## AgCuSn (space group R3m)
PET-MAD-S 1.6 (machine-learned potential) results
c44: 34.02 GPa
VRH Poisson's ratio: 0.364
aggregate compressional wave velocity VP: 3.625 km/s
polycrystalline transverse sound velocity: 1.674 km/s
elastic Debye temperature θD: 213.8 K

## Cu₄ICl₃ (space group P4̄3m)
PET-OMAD-S (machine-learned potential) results
ΔHf: -0.35 eV per atom

## TiVB₂ (space group P4/mmm)
GGA-PBEsol results
calculated density: 4.830 g/cc
average nearest-neighbor distance: 2.177 Å
cell parameter a: 3.084 Å
c-axis length: 4.353 Å
mean distance between the boron site and the 6 closest atoms: 2.179 Å

## BAlP₂ (space group P4̄m2)
vdW-DF-C09 results
harmonic average of the effective mass of holes over crystal directions: 0.322 m_0

## YB₆ (space group Pm3̄m)
GGA-PBEsol results
mean density of states in a window of roughly ±0.2 eV centred on EF: 0.121 states/eV per atom

## NbWC (space group Pmn21)
r²SCAN results
remark: without LO-TO splitting
top zone-centre optical mode: 687 cm⁻¹

## NbTaW₂ (space group P4/mmm)
PET-OMat-S (machine-learned potential) results
remark: without LO-TO splitting
top zone-centre optical mode: 232 cm⁻¹

## Zr₃TiNi₄Sn₄ (space group P4̄3m)
GGA-PBE results
incompressibility: 123 GPa

## ScInN₂ (space group P4̄m2), uniaxially strained by +2.4% along [001]
GGA-PBEsol results
E(ε) − E(0): 1.873 meV per atom
σ (uniaxial, tension positive): 1.848 GPa

## alpha-quartz SiO₂ (space group P3₁21), (0001)-plane biaxial strain: -1%
PET-OMat-S (machine-learned potential) results
directionally averaged lattice thermal conductivity κL at 300 K: 6.510 W/m·K
κ_lat ⊥ c at 300 K: 4.924 W/m·K
κph ∥ c at 300 K: 9.680 W/m·K
isotopically pure lattice thermal conductivity κ_pure at 300 K, averaged over x, y and z: 6.525 W/m·K
experiment: unstrained SiO2 (quartz, P3121): thermal conductivity 7.6 W/(m K) (293 K), thermal conductivity 6.69 W/(m K) (single crystal, in the basal plane, approximate value), thermal conductivity 11.1 W/(m K) (single crystal, along c, 311 K, natural mineral)

## NbTaMo₂ (space group Cmmm)
GGA-PBEsol results
incompressibility: 238 GPa

## NaSnSi (space group P4/nmm)
r²SCAN results
softest optical mode frequency at q = 0 (negative if unstable): 58.69 cm⁻¹

## rutile SnO₂, (001)-plane biaxial strain: -3%
GGA-PBEsol results
c33: 409.7 GPa
c44: 101.8 GPa
E(ε) − E(0): 21.67 meV per atom
average in-plane stress (σxx + σyy)/2 (tensile > 0): -9.448 GPa
VRH Poisson's ratio: 0.331
experiment: unstrained SnO2 (P42/mnm): C33 449.6 GPa (single crystal), C44 103.7 GPa (single crystal), Poisson's ratio 0.29 (single crystal, Voigt-Reuss-Hill average of ultrasonic elastic constants)

## 4H-Ag (space group P63/mmc), at 5 GPa
GGA-PBEsol results
volume per atom: 16.1 A^3/atom
experiment: Ag (P63/mmc) at ambient pressure: volume 18.04 Å³/atom (diffraction)

## GaAs
HSE06@PBE results
calculated min. direct gap: 1.249 eV
experiment: band gap 1.4 eV (300 K)

## RuPtAgGa (space group F4̄3m)
AM05 results
calculated electronic band gap: 0.00 eV

## NiCuAl₂ (space group P6̄m2)
r²SCAN results
remark: doubtful
average band velocity magnitude at EF: 5.847 10⁵ m/s

## alpha-Ta2C (space group P-3m1)
rev-vdW-DF2 results
mean density of states in a window of roughly ±0.2 eV centred on EF: 0.242 states/eV per atom
average band velocity magnitude at EF: 4.222 10⁵ m/s

## Ti2InC (space group P63/mmc), +2% biaxial strain in the (0001) plane, other dimensions held
GGA-PBEsol results
resistivity ρ at 300 K: 12.9 μΩ-cm
experiment: unstrained Ti2InC (P63/mmc): resistivity 20 μΩ cm (300 K)

## LaRu₂P₂ (space group I4/mmm)
GGA-PBEsol results
incompressibility: 125 GPa
experiment: bulk modulus 105 GPa (ThCr2Si2-type tetragonal (uncollapsed), single crystal, high-pressure single-crystal x-ray diffraction)

## BaAu₂ (space group P6/mmm)
GGA-PBEsol results
cell parameter a: 4.777 Å
c-axis length: 4.128 Å
calculated density: 10.81 g/cc
average nearest-neighbor distance: 2.987 Å
min. Au–1NN distance: 2.758 Å
maximum distance from Au to its first-shell neighbors: 2.758 Å
experiment: a = 4.804, c = 4.119 Å

## zinc-blende ZnS (space group F4̄3m), under biaxial strain of +3% in the (001) plane, other dimensions fixed
Stillinger-Weber (force field) results
E(ε) − E(0): 16.63 meV per atom
average in-plane stress (σxx + σyy)/2 (tensile > 0): 4.349 GPa

## BaO (space group Fm-3m), on the lattice of SrO
GGA-PBEsol results
calculated min. direct gap: 0.811 eV
experiment: unstrained BaO (NaCl type, Fm-3m): smallest direct gap 3.98 eV (single crystal, 2 K, direct gap at X point)

## Ta₂VN₃ (space group P6̄m2)
GGA-PBEsol results
ΔHf: -1.32 eV per atom